Calculations on Pd8Ge3Si (Pmm2) (at 16 GPa) with LAK yield an electronic density of states near the Fermi level (within about 0.4 eV) of 0.369 states/eV per atom. In the lab, MnTe (P63/mmc) shows a volume of 26.62 Å³/atom (diffraction). Calculations on MnTe (Fm-3m) with LDA (remark: not the ground state) yield a V/N of 20.2 Å³ per atom. With HSE06, we obtain for cubic caesium calcium chloride a computed Eg of 7.12 eV. Calculations on RuSi2 (Fm-3m) with PBE yield a V/N of 15.3 Å³ per atom. With SCAN, we obtain for SnSi7 (P3m1) (+3.6% uniaxial strain along [0001], other dimensions held) an electronic density of states near the Fermi level (within about 0.2 eV) of 0.095 states/eV per atom. Calculations on Zn3SSe2 (I-4m2) with SevenNet-0 (machine-learned potential) yield a B0 of 62 GPa. Calculations on Al8P2N3Sb3 (P3m1) with r2SCAN yield a V/N of 18.3 Å³ per atom. With PBEsol, we obtain for InGaMgO4 (R3m) (remark: doubtful) a harmonic average of the effective mass of holes over crystal directions of 2.872 m₀. Experimentally, Ga4PAs3 (alloy, F-43m) has a band gap of 1.72 eV (film, photoluminescence). Calculations on Ga4PAs3 (P3m1) with HSE06@PBE yield a computed Eg of 1.18 eV. Calculations on LaMnZn2 (P4/mmm) (-0.75% biaxial strain in the (001) plane) with r2SCAN yield an electronic density of states near the Fermi level (within about 0.2 eV) of 0.662 states/eV per atom, an average Fermi velocity of 4.423 10⁵ m/s, a DOS spin polarization near EF of -2.29 % and a largest single-site spin moment (m_max) of 3.773 Bohr magnetons. With HSE06, we obtain for orthorhombic Tl4Ga4Se6TeS (Amm2) a computed direct gap Eg,dir of 1.165 eV. With PBE, we obtain for monoclinic Nb6CP5 (P2/m) (at 3 GPa) an electronic density of states near the Fermi level (within about 0.4 eV) of 0.569 states/eV per atom. With PET-OMAD-S (machine-learned potential), we obtain for PbCdS2 (Cm) a heat of formation of -0.54 eV per atom. In the lab, unstrained AlN (zinc blende, F-43m) shows an electronic permittivity of 4.2. With PBE, we obtain for 3C-aluminium nitride (biaxially strained by -0.8% in the (001) plane) a lowest optical phonon frequency at Γ (imaginary shown as negative) of 640.0 cm-1 and an average ε∞ of 4.646. With MACE-MPA-0 (machine-learned potential), we obtain for tetragonal Sr2TiRuO6 (P4/mcc) a heat of formation of -2.61 eV per atom. Calculations on Zr2Ga3Al3 (I-4m2) (+1.6% biaxial strain in the (001) plane) with PBE yield a computed Eg of 0.00 eV. With MACE-MPA-0 (machine-learned potential), we obtain for orthorhombic molybdenum hemicarbide (biaxially strained by +2% in the (001) plane) an E(ε) − E(0) of 13.98 meV/atom and an average in-plane stress (σxx + σyy)/2 (tensile > 0) of 8.816 GPa. Calculations on cubic In4PN3 (P-43m) with PBE yield a heat of formation of 0.14 eV per atom. Calculations on tetragonal Pb2TiSnO6 (P4mm) (+2% axial strain in the [110] direction) with rVV10 yield an E(ε) − E(0) of 2.124 meV/atom. With rev-vdW-DF2, we obtain for trigonal W2Ta2Se3Te5 (P3m1) a V/N of 24.3 Å³ per atom. Calculations on orthorhombic PbSnTe2 (Pmma) (biaxially strained by +0.5% in the (001) plane) with optB88-vdW yield a V/N of 35.5 Å³ per atom. Calculations on trigonal TaNbC2 (P-3m1) with SevenNet-l3i5 (machine-learned potential) yield a C44 of 102.4 GPa, a Voigt-Reuss-Hill Poisson ratio ν_VRH of 0.289, a longitudinal sound speed in the polycrystalline material of 6.559 km s⁻¹, a transverse acoustic velocity vT in polycrystalline form of 3.571 km s⁻¹ and a Debye temperature derived from elastic moduli of 518.2 K. Calculations on rhombohedral PbSi4CGe4 (R3m) with LDA+SOC (remark: doubtful: it includes the strain energy of another functional's geometry) yield a heat of formation of 0.42 eV per atom. With r2SCAN, we obtain for orthorhombic AgAu2Sn (Pmm2) (uniaxially strained by +3.6% along [010], zero transverse strain) an electronic density of states near the Fermi level (within about 0.2 eV) of 0.287 states/eV per atom. With PBEsol, we obtain for rhombohedral SnZnTe2 (R-3m) (at 3 GPa) an electronic density of states near the Fermi level (within about 0.2 eV) of 0.323 states/eV per atom and an average Fermi velocity of 8.634 10⁵ m/s. With PBE+D3(BJ), we obtain for rhombohedral In2Al5 (R-3m) (+2.4% axial strain in the [11-20] direction) an electronic density of states near the Fermi level (within about 0.2 eV) of 0.452 states/eV per atom. Calculations on rhombohedral NbSi6C7 (R3m) with PBEsol yield a crystallographic density Dx of 3.777 g/cm3, a ⟨dNN⟩ of 1.904 Å, a lattice constant a of 3.107 Å, a unit cell dimension c of 54.50 Å and an average Nb-site bond length (4 nearest neighbors) of 2.064 Å. With PBE, we obtain for monoclinic PdNi3Ge2Si2 (Pm) an electronic density of states near the Fermi level (within about 0.2 eV) of 0.303 states/eV per atom. With PBEsol, we obtain for rhombohedral InGa3P4 (R3m) (biaxially strained by +1.5% in the (0001) plane) (remark: doubtful) a static εr of 13.8. With PBE, we obtain for orthorhombic Pd5NiGe3 (Amm2) (uniaxially strained by +3.6% along [010], zero transverse strain) an electronic density of states near the Fermi level (within about 0.2 eV) of 0.245 states/eV per atom. With r2SCAN, we obtain for orthorhombic MoW2Se9 (Cmmm) a heat of formation of 0.13 eV per atom. With PET-OMat-S (machine-learned potential), we obtain for hexagonal VNb5N6 (P-6m2) a V/N of 10.6 Å³ per atom.